Calculated properties

## Zr3Ir2CuAl3 (P-62m)
r2SCAN results
enthalpy of formation: -0.8 eV per atom

## HfPtSe₂Te₂ (No. 6)
BEEF-vdW results
enthalpy of formation: -0.6 eV per atom

## CoRh₂Zn (No. 123)
HSE06 results
enthalpy of formation: -0.5 eV per atom

## YScO3 (Imma)
PBEsol results
enthalpy of formation: -3.6 eV per atom

## YTiN₂ (No. 166)
r2SCAN results
enthalpy of formation: -1.8 eV per atom

## CaAg2Ga (R-3m)
LDA results
enthalpy of formation: -0.3 eV per atom

## HfZr2Ag (P4/mmm)
BEEF-vdW results
enthalpy of formation: -0.1 eV per atom

## Rb3La3S3Te2Se (Cm)
r²SCAN+SOC results
enthalpy of formation: -2.0 eV per atom

## Na2CuPS4 (I-4)
optB88-vdW results
remark: doubtful: it includes the strain energy of another functional's geometry
enthalpy of formation: -0.8 eV per atom

## Ca2Nb2O7 (C2/m)
SevenNet-0 (machine-learned potential) results
enthalpy of formation: -2.9 eV per atom
expt.: Ca2Nb2O7 (P21): formation enthalpy -3346 kJ/mol (298.15 K)

## Pd5In (P-62m)
r²SCAN+rVV10 results
enthalpy of formation: -0.3 eV per atom

## ordered BeCdSe₀.₅Te₁.₅ (No. 38)
MS-B86bl results
enthalpy of formation: -0.4 eV per atom

## SrTa2O6 (Pbam)
HSE06 results
enthalpy of formation: -3.1 eV per atom

## TaMo4 (I4/mmm)
HSE06 results
remark: doubtful: it includes the strain energy of another functional's geometry
enthalpy of formation: -0.1 eV per atom

## CdSnSe2 (P4/mmm)
RPA@r²SCAN results
enthalpy of formation: -0.5 eV per atom

## V₃Ta₂MoC₆ (No. 99)
PBEsol results
enthalpy of formation: -0.4 eV per atom

## Sr₂ZnBiAs (No. 36)
AM05 results
remark: doubtful: it includes the strain energy of another functional's geometry
enthalpy of formation: -0.8 eV per atom

## ordered Mg₀.₂₅Hg₀.₂₅Zn₀.₅S (No. 115)
HSE06 results
enthalpy of formation: -0.9 eV per atom

## La₃Sn₂Ga (No. 164)
PBEsol results
enthalpy of formation: -0.7 eV per atom

## Li₂MgSnSe₄ (No. 10)
r²SCAN+SOC results
remark: doubtful: it includes the strain energy of another functional's geometry
enthalpy of formation: -1.0 eV per atom

## HfMoCN (No. 157)
HSE06 results
remark: doubtful: it includes the strain energy of another functional's geometry
enthalpy of formation: -0.5 eV per atom

## Au₂AgZn (No. 99)
HSE06 results
remark: doubtful: it includes the strain energy of another functional's geometry
enthalpy of formation: -0.1 eV per atom

## Ti₂PtSi₂ (No. 71)
LAK results
enthalpy of formation: -0.8 eV per atom

## GaAl₂PAs₂ (No. 119)
vdW-DF3-opt1 results
enthalpy of formation: -0.5 eV per atom